Computed values

K4Si23 [Pm-3n] by HSE → Debye temperature 593 K [lab value: Debye temperature 577 K (type-I clathrate)]
ZrSiO4 [I41/amd] by r²SCAN → energy required to separate the solid into free neutral atoms 7.04 eV per atom
calciotantite (Ta4CaO11), structure from r2SCAN relaxation by G0W0@PBE → calculated Eg (direct) 5.36 eV [lab value: band gap 4.4 eV (powder)]
inverse spinel Fe2MgO4 [Imma, no. 74] by r²SCAN+D4 → G_iso 82.8 GPa, effective isotropic Young modulus Y 216 GPa, isotropic transverse contraction ratio 0.306 [lab value: Fe2MgO4 (alloy, Fd-3m): shear modulus 80.1 GPa (ultrasonics at 300 MPa)]
BaMnF4 [Cmc21] by GGA-PBE → G_iso 20.1 GPa, effective isotropic Young modulus Y 53.5 GPa, isotropic transverse contraction ratio 0.330, elastic stiffness c11 116 GPa, elastic stiffness c12 35.3 GPa, elastic stiffness c13 53.4 GPa
tetragonal SrC2 by OFR2 → average volume per atom 18.5 Å³/atom [lab value: volume 19.09 Å³/atom (diffraction)]
cubic Pd3Lu [Pm-3m, no. 221] by r²SCAN → length of lattice vector a 4.049 Å [lab value: a = 4.036 Å (diffraction)]
rhombohedral Sb2Te3 by r²SCANh → Debye temperature 148 K [lab value: Debye temperature 160 K]
trigonal Zn2CaP2 [P-3m1, no. 164] by HSE → average volume per atom 19.3 Å³/atom [lab value: volume 19.31 Å³/atom (diffraction)]
In2BP3O12 [P63/m], on the r2SCAN structure by G0W0@r²SCAN → calculated Eg (direct) 7.49 eV
orthorhombic Ho2Ba3P4S16 [Pbcn, no. 60], structure from r2SCAN relaxation by PBE0 (remark: 4f levels left out) → calculated Eg (direct) 4.15 eV
chalcopyrite AlAgTe2 by HSE → calculated Eg (direct) 2.09 eV [lab value: band gap 2.27 eV]